Simulation summary

DFT-PBEsol gives Sb substituting for Ge in Sn2GeSiO8 (Cmmm) (1 in 4) an energy of substitution of 1.79 eV.

As measured, bulk FeB (Pnma) has a band gap of 0 eV (a metal, no gap). DFT-PBE gives FeB(001) surface (#63) (t_film = 8.8 Å) a calculated electronic band gap of 0.00 eV.

DFT-PBEsol gives CoRuSi2(100) surface (#4) (t_film = 4.6 Å) a surface energy γ of 2.78 J/m².

DFT (r2SCAN) gives Al2Ru4TaTi(11-20) surface (#166) (t_film = 6.4 Å) a vacuum work function of 4.57 eV.

In experiments on YTaO4 (P2/c), the optical gap is 5.1 eV (at an unstated temperature, from absorption and luminescence, on a powder). HSE06@PBE gives M'-YTaO4 (P2/c) a calculated electronic band gap of 5.97 eV.

DFT (LDA) gives a phosphorus atom occupying a sulfur lattice site (PS) (site 2 of 5) in Zn2Cd2MgS5 (#160) (substitution level 1/20) (remark: doubtful: the moment doesn't fit the electron count, so bands are partly filled on this k-mesh) a total spin moment m_s of the cell of 0.781 μ_B and a maximum atom-resolved spin moment of 0.570 μ_B.

DFT-PBE predicts that Al2Ta3Ti3C4 (#156) has an a-axis length of 3.095 Å and a lattice parameter c of 18.77 Å.

As measured, ZnS (zincblende, F-43m) has an electron affinity of 3.9 eV. DFT-PBE gives 2H-ZnS(11-20) surface (t_film = 7.7 Å) a conduction band minimum below the vacuum level of 3.58 eV.

When InTe (tetragonal TlSe-type, I4/mcm) is measured, the band gap is 0.4 eV (77 K, scanning tunnelling spectroscopy). PBE+D3(BJ) predicts that InTe (#160) has a calculated electronic band gap of 0.20 eV.

DFT-PBE gives B2 AlNi(110) surface (t_film = 18.2 Å) a near-Fermi-level density of states (DOS, window half-width ≈ 0.2 eV) of 0.457 states/eV per atom.

DFT (r2SCAN) predicts that NaLaTe2 (R-3m) has a formation energy per atom of -1.68 eV per atom.

WC gives PdPtFe2(110) surface (#47) (t_film = 6.5 Å) a vacuum work function of 4.86 eV.

DFT-PBEsol gives GaNi2As(010) surface (#26) (t_film = 17.4 Å) (remark: doubtful: it includes the strain energy of another functional's geometry) a surface energy γ of 1.69 J/m².

DFT-PBE predicts that Al3Ag2Ni(110) surface (#123) (t_film = 4.2 Å) has a nearest-neighbor distance averaged over all atoms of 2.587 Å, a separation of the film's two opposite outermost atomic planes of 2.221 Å and a min. internuclear distance of 2.441 Å.

When ZrO2 (P21/c) is measured, the formation enthalpy is -1101 kJ/mol (baddeleyite, 298.15 K). revPBE predicts that monoclinic ZrO2 (#14) (remark: doubtful: it includes the strain energy of another functional's geometry) has a formation energy per atom of -3.32 eV per atom.

Experimentally, Ga2O3 (C2/m) has an electron affinity of 4 eV. DFT (LDA) gives α-Ga2O3(0001) surface (#167) (t_film = 11.2 Å) a conduction band minimum below the vacuum level of 4.23 eV.